Calculated properties

Sr2Pd6GaAs in No. 166
functional: DFT (r2SCAN)
resistivity times mean free path along worst axis: 359 ×10⁻¹⁶ Ω m²

chalcopyrite CdGeP2
functional: r2SCAN shifted to the HSE06 gap
refractive index at long wavelengths: 3.17
electronic permittivity: 10.1
refractive index at 589 nm: 3.77
birefringence at long wavelengths: 0.008
birefringence at 589 nm: 0.031
onset of direct absorption at 1 per μm: 1.88 eV
experimental value: refractive index = 3.15 (chalcopyrite, at 10600 nm), electronic permittivity = 9.85 (chalcopyrite), size of the birefringence = 0.0551 (at 850 nm, optically positive, prism)